Calculated properties

Compound	Symmetry	System	Theory	Remark	Result	experiment
B2 ZrRu	Pm-3m	-	LAK	-	elastic constant C44 72.23 GPa; Poisson's ratio (Hill average) 0.277; longitudinal speed of sound in a polycrystal 5.806 km/s; transverse speed of sound in a polycrystal 3.224 km/s; elastic Debye temperature 406.8 K	-
YAlN2	P3m1	-	PET-MAD-S 1.6 (machine-learned potential)	-	elastic constant C44 35.04 GPa; Poisson's ratio (Hill average) 0.361; longitudinal speed of sound in a polycrystal 6.831 km/s; transverse speed of sound in a polycrystal 3.189 km/s; elastic Debye temperature 440.3 K	-
HfNi$_{2}$Si$_{2}$	I4/mmm	-	PET-OMAD-S (machine-learned potential)	-	elastic constant C44 90.69 GPa; Poisson's ratio (Hill average) 0.327; longitudinal speed of sound in a polycrystal 5.504 km/s; transverse speed of sound in a polycrystal 2.791 km/s; elastic Debye temperature 393.6 K	-
HfTa$_{2}$C$_{3}$	I4/mmm	-	SevenNet-l3i5 (machine-learned potential)	-	elastic constant C44 130.2 GPa; Poisson's ratio (Hill average) 0.260; longitudinal speed of sound in a polycrystal 6.072 km/s; transverse speed of sound in a polycrystal 3.457 km/s; elastic Debye temperature 504.4 K	-
NaCl-type CsF	-	at 3 GPa	DFT (PBE)	-	elastic constant C44 6.59 GPa; Poisson's ratio (Hill average) 0.353; longitudinal speed of sound in a polycrystal 3.204 km/s; transverse speed of sound in a polycrystal 1.526 km/s; elastic Debye temperature 173.5 K	CsF (Fm-3m) at ambient pressure: Poisson's ratio 0.318 (Voigt-Reuss-Hill average of Haussühl's measured elastic constants), Debye temperature 245 K; CsF (NaCl structure, Fm-3m) at ambient pressure: C44 7.03 GPa (single crystal, 298 K, adiabatic, ultrasonic)
L12 ZrAl$_{3}$	-	-	DFT (PBE)	-	elastic constant C44 72.79 GPa; Poisson's ratio (Hill average) 0.238; longitudinal speed of sound in a polycrystal 6.791 km/s; transverse speed of sound in a polycrystal 3.982 km/s; elastic Debye temperature 508.4 K	ZrAl3 (I4/mmm): Poisson's ratio 0.19 (single crystal), Debye temperature 575 K (from elastic constants, from measured room-temperature elastic constants)
hexagonal close-packed Lu	-	-	PET-OMAD-S (machine-learned potential)	-	elastic constant C44 22.01 GPa; Poisson's ratio (Hill average) 0.260; longitudinal speed of sound in a polycrystal 2.792 km/s; transverse speed of sound in a polycrystal 1.590 km/s; elastic Debye temperature 175.3 K	C44 26.8 GPa (single crystal), Poisson's ratio 0.261 (hcp, 300 K), longitudinal speed of sound 2.765 km/s (293 K), transverse speed of sound 1.574 km/s (293 K), Debye temperature 166 K (hcp, calorimetric)
YAg$_{2}$	I4/mmm	-	PET-OMAD-S (machine-learned potential)	-	elastic constant C44 37.77 GPa; Poisson's ratio (Hill average) 0.321	-
CaCN2	R-3m	-	PET-OMAD-S (machine-learned potential)	-	elastic constant C44 3.16 GPa; Poisson's ratio (Hill average) 0.398	-
VNbCO	P3m1	-	PET-MAD-S 1.6 (machine-learned potential)	-	elastic constant C44 50.32 GPa; Poisson's ratio (Hill average) 0.349; longitudinal speed of sound in a polycrystal 7.189 km/s; transverse speed of sound in a polycrystal 3.458 km/s; elastic Debye temperature 535.7 K	-
SnSiGe2	P-4m2	-	DFT (PBEsol)	-	elastic constant C44 48.95 GPa; Poisson's ratio (Hill average) 0.241; Vickers hardness (empirical estimate) 6.058 GPa; longitudinal speed of sound in a polycrystal 4.885 km/s; transverse speed of sound in a polycrystal 2.855 km/s; elastic Debye temperature 324.0 K	-
WVN	R3m	-	SevenNet-l3i5 (machine-learned potential)	-	elastic constant C44 24.97 GPa; Poisson's ratio (Hill average) 0.428; longitudinal speed of sound in a polycrystal 5.095 km/s; transverse speed of sound in a polycrystal 1.804 km/s; elastic Debye temperature 270.8 K	-
rock-salt NbC	-	-	DFT (PBEsol)	-	elastic constant C44 172.9 GPa; Poisson's ratio (Hill average) 0.227; longitudinal speed of sound in a polycrystal 8.765 km/s; transverse speed of sound in a polycrystal 5.209 km/s; elastic Debye temperature 772.3 K	C44 150 GPa (rock salt, single crystal), Poisson's ratio 0.22 (cubic, 293 K), Debye temperature 742 K (from elastic constants, per gram-atom of alloy)
Heusler LuPd$_{2}$Sn	-	-	DFT (PBEsol)	-	elastic constant C44 48.74 GPa; Poisson's ratio (Hill average) 0.389; longitudinal speed of sound in a polycrystal 3.893 km/s; transverse speed of sound in a polycrystal 1.659 km/s; elastic Debye temperature 212.5 K	Debye temperature 246 K (cubic L21 Heusler, ceramic, calorimetric, relaxation calorimetry)
LiAu$_{2}$Al	Fm$\bar{3}$m	-	DFT-LDA	-	elastic constant C44 68.95 GPa; Poisson's ratio (Hill average) 0.354; longitudinal speed of sound in a polycrystal 3.818 km/s; transverse speed of sound in a polycrystal 1.813 km/s; elastic Debye temperature 248.5 K	-
TiWRuAg	P4mm	-	MACE-MPA-0 (machine-learned potential)	doubtful: it relaxed to a cell whose proportions differ from the given one's by over 8%	elastic constant C44 77.78 GPa; Poisson's ratio (Hill average) 0.369; longitudinal speed of sound in a polycrystal 4.675 km/s; transverse speed of sound in a polycrystal 2.128 km/s; elastic Debye temperature 284.7 K	-